Simulation summary

formula  space group  system  method  calculated band gap [eV]  measured
Y2InN3  Pmmm, #47  -  LDA  0.50  -
BeZrB  -  thin film exposing the (11-20) face, ~8 Å thick, indexed on the ordered crystal's axes  PBEsol  0.00  -
CsO3Cl  R3m, #160  -  PBE+D3  4.92  -
HfTiS4  P2/m, #10  -  HSE06  0.81  -
Bi3SbSeTe5(010) surface  Cm, #8  8.6 Å thick film  LAK  0.48  -
Hf2ZrTa3N6(10-10) surface  P-62m, #189  13.7 Å thick film  PBE  0.00  -
rock-salt NaF  Fm-3m  -  GW (G0W0 from PBE)  10.43  band gap 11.5 eV (approximate)
w-BN  -  -  PBE  5.19  BN (hexagonal, P63/mmc): band gap 6.0 eV (direct)
Ti3CN2  I4/mmm  -  r2SCAN+rVV10  0.00  -
diamond cubic Si  Fd-3m  (111) surface, 6.3 Å film, hydrogen-capped  PBE  1.42  bulk Si (Fd-3m): band gap 1.1 eV (bulk)
PbFCl-type ZrOS(100) surface  -  9.0 Å thick film  r²SCAN  1.94  -
SnO  Pmn21, #31  -  r²SCAN  1.70  SnO (P4/nmm): band gap 0.7 eV